DFT results

1. TiAlCN in No. 160, with the lattice vectors of AlZrCN: PBEsol (remark: doubtful: the gap is so narrow that the bands may be crossed or inverted) computed band gap Eg 0.1 eV
2. Hf2N2S in No. 164, under 6 GPa: HSE06@PBE computed band gap Eg 1.9 eV
3. AlGaN2 in No. 160, -1.6% (0001) biaxial strain: rev-vdW-DF2 computed band gap Eg 2.7 eV
4. Mo2TiNb in No. 225: r2SCAN computed band gap Eg 0.0 eV
5. zinc-blende GaP, -1.5% (001) biaxial strain: PBE computed band gap Eg 1.4 eV [experimental value: unstrained GaP (F-43m): band gap 2.24 eV (300 K)]
6. ferroselite (FeSe2), ε_[001] = -2%, uniaxial: HSEsol computed band gap Eg 1.3 eV [experimental value: unstrained FeSe2 (Pnnm): band gap 0.9 eV]
7. wurtzite InN in P63mc, +2.4% biaxial strain in the (0001) plane, other dimensions held: PBE0 (remark: doubtful: the step to a band edge, which was taken from another method's bands, may not hold here) computed band gap Eg 1.2 eV [experimental value: unstrained InN (P63mc): band gap 0.7 eV (approximate)]
8. AlBP2 in No. 115, with the lattice vectors of GaBP2: PBE computed band gap Eg 0.7 eV
9. fcc Al, under 12 GPa: PBE computed band gap Eg 0.0 eV [experimental value: Al (Fm-3m) at ambient pressure: band gap 0 eV (a metal, no gap)]
10. MgO in No. 225: PBEsol computed band gap Eg 4.7 eV [experimental value: band gap 7.8 eV (direct)]
11. In2Na in No. 227: r2SCAN computed band gap Eg 0.0 eV
12. high-pressure rhombohedral KO3Cl: HSE06@PBE computed band gap Eg 6.8 eV [experimental value: KO3Cl (P21/m): band gap 8.0 eV (reflection and photoemission yield spectra)]
13. Al2MgO4 spinel, -3% strain along [001], no Poisson relaxation: LAK computed band gap Eg 6.7 eV
14. CaKF3 in No. 221: r2SCAN computed band gap Eg 7.1 eV [experimental value: CaKF3 (Pnma): band gap 10.86 eV]
15. LiISe3 in P63: PBEsol computed band gap Eg 1.3 eV
16. L12 Pt3Pb in Pm-3m: PBEsol+SOC computed band gap Eg 0.0 eV
17. TlLiSe2 in No. 122: HSE06 computed band gap Eg 1.7 eV
18. YLuO3 in No. 156, with the lattice vectors of LaYO3: LDA (VWN) computed band gap Eg 3.5 eV
19. alpha-BeSO4: PBE0@PBE computed band gap Eg 9.8 eV
20. cubic AlSb, +1% (001) biaxial strain: GLLB-SC computed band gap Eg 1.8 eV [experimental value: unstrained AlSb (F-43m): band gap 1.6 eV]
21. FeAs2 in Pnnm, at 5 GPa: HSE06 computed band gap Eg 1.3 eV [experimental value: FeAs2 (marcasite/loellingite type, Pnnm) at ambient pressure: band gap 0.2 eV (300 to 550 K, thermal gap, from slope Eg/2kT, resistivity vs temperature)]
22. zinc-blende CdSe: PBEsol computed band gap Eg 0.5 eV [experimental value: band gap 1.7 eV (zincblende, 300 K)]
23. WVCN in No. 160: LAK computed band gap Eg 0.0 eV
24. wurtzite ZnO in No. 186, under 8 GPa: HSE06@PBE computed band gap Eg 2.7 eV [experimental value: ZnO (P63mc) at ambient pressure: band gap 3.3 eV (298 K)]